- tetragonal ZrCuAl5 (P4/mmm, #123): rVV10 average volume per atom 17.0 Å³ per atom
- YIn3 (P63/mmc): rVV10 average volume per atom 25.7 Å³ per atom; vs measured: YIn3 (Pm-3m): volume 24.33 Å³/atom (diffraction)
- Cs2CdH4 (I4/mmm): DFT-PBEsol average volume per atom 19.4 Å³ per atom
- hexagonal Mo2CuC (P6_3/mmc, #194): SevenNet-l3i5 (machine-learned potential) average volume per atom 13.2 Å³ per atom
- rhombohedral Pt2Cu3 (R-3m, #166), -2.4% biaxial strain parallel to (0001): DFT (r2SCAN) average volume per atom 12.9 Å³ per atom
- wolframite-type InVO4 (P2/c): PET-OMat-S (machine-learned potential) average volume per atom 11.5 Å³ per atom; vs measured: InVO4 (Cmcm): volume 13.53 Å³/atom (diffraction)
- MgAg2GeS4 (P-42m): DFT (r2SCAN) average volume per atom 22.3 Å³ per atom
- cubic Sr3InO (Pm-3m, #221), +1% biaxial strain parallel to (001): HSE03 average volume per atom 28.5 Å³ per atom
- hexagonal CaZn2Ga3 (P6/mmm, #191): DFT (r2SCAN) average volume per atom 18.6 Å³ per atom
- tetragonal Co4Ni4As3P (I4mm, #107): DFT-PBEsol average volume per atom 11.7 Å³ per atom
- In3AlS6 (Cm), at 2 GPa: PET-OMat-S+D3(BJ) (machine-learned potential) average volume per atom 21.1 Å³ per atom
- trigonal W3MoS5Se3 (P3m1, #156), under uniaxial strain of -0.8% in the [11-20] direction: CHGNet 0.3.0+D3(BJ) (machine-learned potential) average volume per atom 18.3 Å³ per atom
- ScMnPb (P63/mmc): MS-PBEl average volume per atom 20.8 Å³ per atom
- rhombohedral Al3B2As5 (R3m, #160), -2.4% biaxial strain parallel to (10-10): DFT (r2SCAN) average volume per atom 18.5 Å³ per atom
- tetragonal Ta2W2Co (I4/mmm, #139): PET-OMat-S (machine-learned potential) (remark: not the ground state) average volume per atom 15.9 Å³ per atom
- hexagonal MnAgGa (P6_3/mmc, #194): hybrid DFT (HSE06) (remark: doubtful) average volume per atom 17.1 Å³ per atom
- trigonal Ni9CdIn2 (P-3m1, #164): DFT-PBEsol average volume per atom 12.4 Å³ per atom
- trigonal ordered In0.25Ga0.75P (P3m1, #156): PET-MAD-S 1.6 (machine-learned potential) average volume per atom 21.6 Å³ per atom
- LiAlS2 (I-42d): PET-OMat-S+D3(BJ) (machine-learned potential) average volume per atom 19.1 Å³ per atom
- tetragonal Ti2NiAu (P4mm, #99), +2.4% biaxial strain parallel to (100): HSEsol average volume per atom 14.9 Å³ per atom
- Zr3IrRhNiAl3 (P-6): SOGGA average volume per atom 16.4 Å³ per atom
- orthorhombic TaSiP2 (Amm2, #38): rVV10 average volume per atom 16.3 Å³ per atom
- trigonal Eu3Bi2 (P-3m1, #164): SevenNet-0 (machine-learned potential) average volume per atom 38.4 Å³ per atom
- hexagonal TiAu5 (P-62m, #189): hybrid DFT (HSE06) average volume per atom 17.1 Å³ per atom